{"compound": "barium manganese germanide (BaMnGe)", "space_group": "P4/nmm, no. 129", "system": "-2.4% biaxial strain in the (001) plane", "method": "LDA", "net magnetic moment [μB per atom]": 0.00}
{"compound": "KLiTe", "space_group": "P4/nmm", "system": "+2% biaxial strain in the (001) plane", "experiment": "unstrained KLiTe (P4/nmm): volume = 30.12 Å³/atom (diffraction)", "method": "PBE", "volume [Å³ per atom]": 31.0}